Simulation summary

r²SCAN-L gives rhombohedral boron subphosphide (R$\bar{3}$m, no. 166) a cell parameter a of 5.980 Å and a c lattice constant of 11.831 Å. In the lab, it shows a = 5.984, c = 11.85 Å (rhombohedral, hexagonal axes). PBE+D3 predicts that fcc iridium (Fm$\bar{3}$m, no. 225) has a cell parameter a of 3.840 Å. When it is measured, a = 3.839 Å (293 K). revPBE gives Hf5Sn3 (P63/mcm) a cell parameter a of 8.494 Å and a c lattice constant of 5.765 Å. When it is measured, a = 8.36, c = 5.71 Å (D8_8). vdW-DF3-opt2 gives orthorhombic PbVO$_{5}$SeF (Pbca, no. 61) a cell parameter a of 8.145 Å, a b-axis lattice constant of 12.936 Å and a c lattice constant of 9.820 Å. When it is measured, a = 8.147, b = 13.026, c = 9.812 Å (293 K, diffraction, on the paper's own axes). GGA-PBE predicts that β-HfB$_{2}$O$_{5}$ has a cell parameter a of 4.424 Å, a b-axis lattice constant of 6.961 Å, a c lattice constant of 9.041 Å and a beta of 90.63 °. Experiment gives it a = 4.385, b = 6.906, c = 8.976 Å (X-ray diffraction, on the paper's own axes). r²SCAN+D3 gives monoclinic Li$_{6}$Rb$_{5}$B$_{11}$O$_{22}$ (C2, no. 5) a cell parameter a of 11.543 Å, a b-axis lattice constant of 7.093 Å, a c lattice constant of 13.618 Å and a beta of 106.43 °. rev-vdW-DF2 predicts that Cs2Sb (Pnma) has a cell parameter a of 16.110 Å, a b-axis lattice constant of 6.341 Å and a c lattice constant of 11.131 Å. In the lab, it shows a = 15.985, b = 6.319, c = 10.995 Å (diffraction, on the paper's own axes). AM05 gives rock-salt SnTe (Fm-3m) a cell parameter a of 6.298 Å. In experiments on SnTe (Fm-3m), a = 6.31 Å (rocksalt). PBE0 predicts that tetragonal CsAuI3 perovskite (I4/mmm) has a cell parameter a of 8.471 Å and a c lattice constant of 12.471 Å. Experiment gives it a = 8.285, c = 12.085 Å (tetragonal distorted perovskite, single crystal, 298 K, single-crystal X-ray diffraction). optB88-vdW gives wurtz-kesterite SnZnLi$_{2}$Se$_{4}$ a cell parameter a of 6.776 Å, a b-axis lattice constant of 7.105 Å, a c lattice constant of 10.753 Å and a beta of 129.01 °. In the lab, it shows a = 6.685, b = 7.03 Å (single crystal, 296 K, single-crystal X-ray diffraction, on the paper's own axes). MS2 predicts that triclinic tungsten oxytetrafluoride (P$\bar{1}$, no. 2) has a cell parameter a of 5.388 Å, a b-axis lattice constant of 8.834 Å, a c lattice constant of 8.874 Å, a unit cell angle ∠(b, c) of 111.33 °, a beta of 92.29 ° and an angle between the a and b axes of 92.26 °. PBE+D3 gives TmFeO3 (Pnma) a cell parameter a of 5.592 Å, a b-axis lattice constant of 7.539 Å and a c lattice constant of 5.183 Å. Measurements on it find a = 5.576, b = 7.584, c = 5.251 Å (diffraction, on the paper's own axes).